Simulation summary

CaCoNiSi2 (calcium cobalt nickel silicide) (P42/mmc, tetragonal) / HSE (remark: doubtful: it includes the strain energy of another functional's geometry) / total energy with respect to the I-4m2-ordered phase: -1.250 meV per atom
P1 Sb2 Sc4 Te1 (P4/mmm, tetragonal) / PET-OMAD-S (machine-learned potential) / lowest ω_opt(Γ) (< 0 if imaginary): 47.40 cm⁻¹
ScIn2YN4 (Pmm2), on the lattice of ScGa2YN4 / HSE / theoretical band gap: 2.28 eV
Ni1 P1 Sb1 Zr2 (P63/mmc, hexagonal) / MACE-MPA-0 (machine-learned potential) / single-crystal elastic constant C44: 83.33 GPa / Poisson's ratio νH in the Hill approximation: 0.288 / polycrystalline longitudinal sound velocity: 5.626 km/s / transverse acoustic velocity vT in polycrystalline form: 3.069 km/s / Debye temperature from elastic wave velocities: 386.0 K
BaSrBi4O12 (C2/m) / r²SCAN / conduction-band effective mass: 0.44 mₑ
Co2B3 (cobalt boride) (P63/mmc, hexagonal) / r2SCAN+rVV10 / formation energy from the elements: -0.05 eV per atom
PtS2 (platinum sulfide) (P63mc, hexagonal) / rev-vdW-DF2 / bulk modulus K: 51 GPa
PbMoSe4 (P-1) / BEEF-vdW / formation energy from the elements: -0.32 eV per atom
intermetallic AuAgSn4 (Fd-3m, cubic) / PET-OMat-S (machine-learned potential) / volume: 26.1 Å³ per atom
intermetallic Ca2Au2Ga3Al (Cm, monoclinic), at 4 GPa / GGA-PBEsol / DOS within ~0.2 eV of EF: 0.301 states/eV per atom
vacancy-ordered double perovskite Cs2TeBr6, +0.75% uniaxial deformation along [001] / GGA-PBEsol / theoretical band gap: 1.91 eV; vs measured: unstrained Cs2TeBr6 (Fm-3m): optical gap = 2.2 eV (optical)
Ni3AuSn2Sb (nickel gold tin antimonide) (Cm, monoclinic) / GGA-PBEsol / volume: 17.0 Å³ per atom
intermetallic Pt3Cu2 (R-3m, rhombohedral), at 20 GPa / r²SCAN / DOS within ~0.2 eV of EF: 0.702 states/eV per atom
intermetallic Fe3Zn (Immm, orthorhombic) / MACE-MPA-0 (machine-learned potential) / lowest ω_opt(Γ) (< 0 if imaginary): 114.9 cm⁻¹
intermetallic MgPd4Ag4 (I4/mmm, tetragonal), -1.5% equibiaxial strain in (110) / GGA-PBEsol / volume: 15.4 Å³ per atom
H1 La1 S1 (P-6m2, hexagonal), at 3 GPa / TASK / directional harmonic mean hole mass ⟨1/mh*⟩⁻¹: 0.464 mₑ
HfIr7 (Fm-3m) / r²SCAN / volume: 14.8 Å³ per atom
Lu6WO12 (lutetium tungsten oxide) (R-3, rhombohedral) / r²SCAN (remark: doubtful) / directional harmonic mean hole mass ⟨1/mh*⟩⁻¹: 2.138 mₑ
Br1 Cl2 Rb3 (P-3m1, trigonal) / PBEsol+D3 / lowest ω_opt(Γ) (< 0 if imaginary): 49.93 cm⁻¹
Br1 F4 N1 O1 (I4cm, tetragonal), at 1 GPa / PBEsol+D3(BJ) / volume: 13.6 Å³ per atom
Li3NbS2Se2 (Cc), Cc order with 67% unlike pairs / MACE-MPA-0+D3(BJ) (machine-learned potential) / volume: 27.4 Å³ per atom
Zn3Al2O6 (zinc aluminum oxide) (R3m, rhombohedral) / MACE-MPA-0 (machine-learned potential) / volume: 10.9 Å³ per atom
intermetallic Mg3Pd4Ga2 (P-3m1, trigonal) / GGA-PBEsol / volume: 15.3 Å³ per atom
intermetallic BaAgCuBi2 (P4/nmm, tetragonal) / MS0 / theoretical band gap: 0.00 eV